compound  space group  case  expt.  theory  remark  result
HgCd5O6  C2/m, monoclinic  -  -  r2SCAN-L  doubtful  D(E) averaged from about 0.4 eV below to about 0.4 eV above EF 0.282 states/eV per atom
MnV3Ta2  R-3m, rhombohedral  -  -  BEEF-vdW  -  ΔHf -0.24 eV/atom
copper molybdate-III  -  (010) in-plane biaxial strain of -1.5%  CuMoO4 (P-1): a = 4.737, b = 4.872, c = 5.864 Å (crystal structure determination, on the paper's own axes)  DFT (r2SCAN)  not the ground state  lattice parameter b 4.921 Å; lattice constant c 5.787 Å; calculated density 5.658 g/cm³; average distance from each atom to its closest neighbor 1.827 Å; shortest Mo–neighbor distance in the first coordination shell 1.754 Å; longest Mo bond length in the first coordination shell 2.321 Å
Cs2TeO4  I-42m  -  -  DFT (LDA)  -  C33 15.52 GPa; C44 0.35 GPa; Poisson's ratio (Voigt–Reuss–Hill average) 0.466; longitudinal acoustic velocity (polycrystalline average) 2.317 km/s; polycrystalline transverse sound velocity 0.582 km/s; Debye temperature from elastic constants 63.03 K
Rh3AsP  I2_12_12_1, orthorhombic  -  -  DFT-PBEsol  -  ΔHf -0.59 eV/atom
Cs3H2F  Immm, orthorhombic  (001) in-plane biaxial strain of +1.5%  -  DFT (r2SCAN)  -  mean atomic volume 30.8 Å³ per atom
B3 zinc oxide  -  -  ZnO (P63mc): highest zone-centre phonon 551.7 cm⁻¹ (single crystal, 10 K, inelastic neutron scattering)  DFT (LDA)  without LO-TO splitting  highest optical phonon frequency at Γ 403 cm-1
RhTi2  I4/mmm, tetragonal  (001) in-plane biaxial strain of -3.6%  unstrained RhTi2 (phase not stated): band gap 0 eV (a metal, no gap)  hybrid DFT (HSE06)  -  theoretical energy band gap 0.00 eV